## CuAu-ordered CuInS2 (P-4m2), -0.8% biaxial strain in the (001) plane
r2SCAN results
volume: 21.1 Å³/atom
measured: unstrained CuInS2 (I-42d): volume 21.20 Å³/atom (diffraction)

## Bi2Si2O7 (#12), +0.5% (001) biaxial strain
r2SCAN results
volume: 14.0 Å³/atom

## Ni8LaCaSr2 (#160), external pressure of 12 GPa
PBEsol results
volume: 14.2 Å³/atom

## Ba2SO (Cc)
SevenNet-l3i5 (machine-learned potential) results
volume: 29.8 Å³/atom

## Co4ZnMgS8 (#216), -1% (111) biaxial strain
CHGNet 0.3.0 (machine-learned potential) results
volume: 16.2 Å³/atom

## Sn2In3PtSr3 (#189)
PBEsol results
volume: 26.9 Å³/atom

## Al3AgNi2 (#156)
PBEsol results
volume: 13.7 Å³/atom

## AlScCs2C4O12 (#2)
r2SCAN results
volume: 14.0 Å³/atom

## Y2C3 (#220), ε_[001] = +2.4%, uniaxial
r2SCAN results
volume: 14.2 Å³/atom

## Rh4Ti4Sb3As (#215)
r2SCAN results
volume: 18.4 Å³/atom

## Y2FeMoCSi2 (Cm)
r2SCAN+rVV10 results
volume: 16.4 Å³/atom

## InMg3Zn4La4 (#6)
r2SCAN results
volume: 25.2 Å³/atom

## KRbH2I4 (#97), I422-ordered, unlike-pair fraction 100%
r2SCAN results
volume: 36.6 Å³/atom

## C5H5NO (#92), external pressure of 6 GPa
r2SCAN+D3(BJ) results
volume: 7.3 Å³/atom
measured: C5H5NO (P41212) at ambient pressure: volume 8.40 Å³/atom (295 K, diffraction)

## Pd2NbZrSi4 (#6)
WC results
volume: 15.7 Å³/atom

## GeSi2C2Sn (#119)
HSE06 results
volume: 15.4 Å³/atom